Within DFT (LDA), B1 AgBr is found to have a lattice parameter a of 5.585 Å. In the lab, AgBr (Fm-3m) shows a = 5.774 Å (fcc).
pyrite-type MnSe2 [Pa-3] (on the r2SCAN structure) was studied in hybrid DFT (HSE06), where its calculated band gap equals 1.61 eV.
Within an optimally tuned hybrid with spin-orbit coupling, YCsTe3O8 [R-3, no. 148] (on the r2SCAN structure) is found to have a calculated band gap of 5.44 eV.
rock-salt CaS [Fm-3m] was studied in vdW-DF-cx, where its average volume per atom equals 22.5 Å³/atom. Experiment gives it a volume of 23.03 Å³/atom (diffraction).